{"compound": "ordered PtI1.25Br0.75", "space_group": "P1, #1", "method": "r2SCAN", "mean electronic relative permittivity": 6.937, "long-wavelength refractive index (mean over directions)": 2.634}
{"compound": "ordered Cd0.25Hg0.75Te", "space_group": "Amm2, #38", "method": "HSE12", "calculated smallest direct gap [eV]": 0.521}
{"compound": "LuTiGe", "space_group": "P4/nmm, #129", "method": "MACE-MPA-0 (machine-learned potential)", "volume [Å³/atom]": 19.8}
{"compound": "ordered Al2Se1.5S1.5", "space_group": "Cm, #8", "system": "uniaxially strained by +0.5% along [001]", "method": "PBEsol+D3(BJ)", "calculated band gap [eV]": 1.46}
{"compound": "CsNbI6", "space_group": "R-3m, #166", "method": "DD-r²SCANH", "calculated band gap [eV]": 1.64}
{"compound": "InNiSb", "space_group": "F-43m, #216", "method": "r2SCAN", "remark": "without LO-TO splitting", "highest zone-center phonon frequency [cm-1]": 159}
{"compound": "2H-tungsten diselenide", "system": "sheared by +3% between the [11-20] and [0001] axes", "method": "DD-r²SCANH", "calculated band gap [eV]": 1.51, "measured": "WSe2 (P63/mmc): band gap = 1.2 eV (n-type)"}
{"compound": "rhombohedral Bi2Te3", "space_group": "R-3m", "system": "at 3 GPa", "method": "TASK", "calculated band gap [eV]": 0.75, "measured": "Bi2Te3 (rhombohedral tetradymite, R-3m) at ambient pressure: band gap = 0.15 eV (spectroscopy)"}
{"compound": "GaCuOS", "space_group": "R-3m, #166", "method": "r2SCAN", "density of states within about 0.2 eV of the Fermi level [states/eV per atom]": 0.132}
{"compound": "Cd4Se3O", "space_group": "P-43m, #215", "method": "PBEsol", "bulk modulus [GPa]": 61}
{"compound": "Ag2HgGeS3Te", "space_group": "Cm, #8", "system": "+1.5% (001) biaxial strain", "method": "PBEsol", "remark": "without LO-TO splitting", "highest zone-center phonon frequency [cm-1]": 352}
{"compound": "CsMgAgTe2", "space_group": "I-4m2, #119", "method": "PET-OMAD-S+D3(BJ) (machine-learned potential)", "bulk modulus [GPa]": 29}
{"compound": "Ba2HfZrP4", "space_group": "P2/m", "method": "PBEsol+U", "density of states within about 0.2 eV of the Fermi level [states/eV per atom]": 0.187}
{"compound": "molybdenum trisulfide", "space_group": "Pbcn, #60", "method": "HSE06", "remark": "doubtful: it relaxed to a cell whose proportions differ from the given one's by over 8%", "calculated smallest direct gap [eV]": 2.080}
{"compound": "AgAlSiO4", "space_group": "I-4, #82", "method": "r2SCAN", "remark": "doubtful", "hole mass (harmonic mean over directions) [m_e]": 2.914}
{"compound": "KGaGeSe3S", "space_group": "P1, #1", "method": "HSE06", "remark": "doubtful", "hole mass (harmonic mean over directions) [m_e]": 1.988}